MgO2 (space group #205) was studied in r²SCAN, where its ΔE_f equals -1.87 eV per atom. In the lab, it shows a formation enthalpy of -148.9 kcal/mol (298 K).
Within r²SCAN+rVV10, SrMgP2O7 (space group #2) is found to have a ΔE_f of -2.94 eV per atom.
Pr5Fe2B6 (space group R-3m) was studied in r²SCAN, where its ΔE_f equals -0.33 eV per atom.
Ba2ScSn2 (space group #65) was studied in r²SCAN, where its ΔE_f equals -0.72 eV per atom.
Within r²SCAN+rVV10, YCo2B2 (space group #139) is found to have a ΔE_f of -0.53 eV per atom.
Within r²SCAN, PaAl4 (space group #139) is found to have a ΔE_f of -0.13 eV per atom.
HfAsSe (space group #129) was studied in r²SCAN+rVV10, where its ΔE_f equals -1.07 eV per atom.
hcp Rh (space group #194) was studied in GGA-PBE, where its ΔE_f equals 0.04 eV per atom.
Within r²SCAN+rVV10, TaTe2Cl2 (space group #2) is found to have a ΔE_f of -0.86 eV per atom.
Within r²SCAN+rVV10, RbBaSrPt (space group P3m1) is found to have a ΔE_f of -0.45 eV per atom.
Within GGA-PBE, NaCl-type LaP is found to have a ΔE_f of -1.59 eV per atom. In the lab, it shows a formation enthalpy of -72.2 kcal/mol, or -1.57 eV/atom (NaCl type).
Within r²SCAN+rVV10, Na2SnP2 (space group #62) is found to have a ΔE_f of -0.36 eV per atom.
LiRe2Al2 (space group I4/mmm) was studied in r²SCAN+rVV10, where its ΔE_f equals -0.25 eV per atom.
Within r²SCAN+rVV10, CoSbTe (space group #14) is found to have a ΔE_f of -0.20 eV per atom.
Within r²SCAN, NiIn2 (space group #123) is found to have a ΔE_f of -0.14 eV per atom.
La2B12H (space group #139) (spin-restricted) was studied in r²SCAN, where its ΔE_f equals -0.49 eV per atom.
Within r²SCAN+rVV10, beta-Li3N (space group P63/mmc) (no spin) is found to have a ΔE_f of -0.46 eV per atom. When Li3N (P6/mmm) is measured, the formation enthalpy is -164 kJ/mol.
LiNiIn2 (space group #225) was studied in r²SCAN+rVV10, where its ΔE_f equals -0.27 eV per atom.
Within r²SCAN+rVV10, MnICl (space group P3m1) is found to have a ΔE_f of -1.19 eV per atom.
Within r²SCAN, ThRu2As2 (space group #139) is found to have a ΔE_f of -0.77 eV per atom.
Within r²SCAN+rVV10, brucite (Mg(OH)2) is found to have a ΔE_f of -1.91 eV per atom. Experiment gives it a formation enthalpy of -924.8 kJ/mol (298.15 K, assessed experimental reference value).
Within r²SCAN, Ca3Y2Pd5 (space group P4/mmm) is found to have a ΔE_f of -0.77 eV per atom.
KCoO2 (space group #122) was studied in r²SCAN+U, where its ΔE_f equals -1.42 eV per atom.
Within r²SCAN, ZnAl (space group P4/mmm) is found to have a ΔE_f of 0.03 eV per atom.
GdScCBr (space group R3m) was studied in r²SCAN, where its ΔE_f equals -1.12 eV per atom.
YTeCl (space group #59) was studied in vdW-DF-cx, where its ΔE_f equals -1.86 eV per atom.
Within r²SCAN+D4, YBi2O4I (space group P4/mmm) is found to have a ΔE_f of -2.14 eV per atom.
Pb7PdI16 (space group P-1) (no spin) was studied in rev-vdW-DF2, where its ΔE_f equals -0.56 eV per atom.
CsTa2CP2 (space group #123) was studied in GGA-PBE, where its ΔE_f equals -0.33 eV per atom.
Within r²SCAN+rVV10, LaF3 (space group P-3c1) is found to have a ΔE_f of -4.56 eV per atom. In experiments on LaF3 (P-3c1), the formation enthalpy is -421 kcal/mol (298 K).
Within r²SCAN+rVV10, CsSrPd3Sb3 (space group #12) is found to have a ΔE_f of -0.70 eV per atom.
Within r²SCAN, Li2Al2Si3O10 (space group #2) is found to have a ΔE_f of -3.02 eV per atom.